First-principles data

1. cubic MoIrSi (F-43m): optB88-vdW mean atomic volume 17 A^3/atom
2. WC-type hafnium nitride: MS2 mean atomic volume 12 A^3/atom [experimental value: HfN (Fm-3m): volume = 11.53 Å³/atom (diffraction)]
3. Zr2WAlN4 (Cm): PET-OMAD-S (machine-learned potential) mean atomic volume 11 A^3/atom
4. cubic HfZr3C4 (Pm-3m), +2.4% equibiaxial strain in (110): GGA-PBEsol mean atomic volume 13 A^3/atom
5. rhombohedral Mg2HgZn2Te5 (R3m), 25% unlike-species pairs, R3m ordering: SevenNet-l3i5 (machine-learned potential) mean atomic volume 33 A^3/atom
6. rhombohedral Ta5CN4 (R-3m): GGA-PBEsol mean atomic volume 11 A^3/atom
7. rhombohedral GaAlNP (R3m), at 2 GPa: PET-MAD-S 1.6 (machine-learned potential) mean atomic volume 15 A^3/atom
8. 9R lithium, uniaxial [0001] strain of +2%: MEAM (force field) mean atomic volume 22 A^3/atom [experimental value: unstrained Li (R-3m): volume = 21.06 Å³/atom (20 K, diffraction)]
9. orthorhombic HfMo (Cmmm): GGA-PBEsol mean atomic volume 18 A^3/atom
10. hexagonal Na3Sb (P63/mmc): PET-OMat-S (machine-learned potential) mean atomic volume 30 A^3/atom [experimental value: volume = 29.48 Å³/atom (diffraction)]
11. Sb (Pm-3m), at 1.5 GPa: WC mean atomic volume 28 A^3/atom [experimental value: Sb (Pm-3m) at ambient pressure: volume = 31.55 Å³/atom (diffraction)]
12. 10H-silicon carbide (P3m1): PET-MAD-S 1.6 (machine-learned potential) mean atomic volume 10 A^3/atom [experimental value: volume = 10.34 Å³/atom (diffraction)]
13. molybdenum trioxide-II: rev-vdW-DF2 mean atomic volume 13 A^3/atom [experimental value: MoO3 (Pnma): volume = 12.68 Å³/atom (293 K, diffraction)]
14. NbMoGe2Si2 (Pm), +0.75% biaxial strain in the (001) plane: GGA-PBE mean atomic volume 16 A^3/atom
15. tetragonal Mg2AlTaO6 (P4/mmm): MACE-MPA-0+D3(BJ) (machine-learned potential) mean atomic volume 11 A^3/atom
16. tetragonal Cr3CoPdNi (P4mm): GGA-PBE (remark: doubtful) mean atomic volume 13 A^3/atom
17. hexagonal WMo7N8 (P-6m2), uniaxial [0001] strain of +0.5%: PET-OMat-S (machine-learned potential) mean atomic volume 10 A^3/atom
18. MgZn3O4 (P3m1): rigid-ion Morse (force field) mean atomic volume 12 A^3/atom
19. hexagonal SiSb (P63/mmc): GGA-PBE mean atomic volume 27 A^3/atom
20. tetragonal Sr2HfTiO6 (I4/m), -1.5% equibiaxial strain in (001): vdW-DF2 mean atomic volume 13 A^3/atom
21. tetragonal MgSnSTe (P4/mmm): MACE-MPA-0 (machine-learned potential) mean atomic volume 26 A^3/atom
22. tetragonal NaCuO (I4/mmm), uniaxial [100] strain of +3%: GGA-PBE mean atomic volume 16 A^3/atom [experimental value: unstrained NaCuO (I4/mmm): volume = 15.27 Å³/atom (diffraction)]
23. monoclinic Bi3SbSe3Te3 (Cm), +1% equibiaxial strain in (001): r²SCAN mean atomic volume 33 A^3/atom
24. trigonal InGa3TeSe3 (P3m1), uniaxial [11-20] strain of +2%: PBE+D3(BJ) mean atomic volume 27 A^3/atom
25. Hf3NbC4 (Pm-3m), at 4 GPa: GGA-PBEsol mean atomic volume 12 A^3/atom
26. tetragonal NaGa4 (I4/mmm), -1.2% equibiaxial strain in (001): PBE+D3(BJ) mean atomic volume 19 A^3/atom [experimental value: unstrained NaGa4 (I4/mmm): volume = 19.96 Å³/atom (diffraction)]
27. tetragonal HfZrN2 (P4/mmm): PET-OMat-S (machine-learned potential) mean atomic volume 12 A^3/atom
28. Cu3PSe4 (Pmn21), -1% biaxial strain in the (100) plane: GGA-PBEsol mean atomic volume 20 A^3/atom [experimental value: unstrained Cu3PSe4 (Pmn21): volume = 20.39 Å³/atom (diffraction)]
29. cubic NiMg (Pm-3m): PET-MAD-S 1.6 (machine-learned potential) mean atomic volume 14 A^3/atom
30. Hg2STe (R3m): GGA-PBEsol mean atomic volume 30 A^3/atom
31. NiCdPb8 (C222): GGA-PBEsol mean atomic volume 28 A^3/atom
32. TaNbS5 (Amm2): GGA-PBEsol mean atomic volume 24 A^3/atom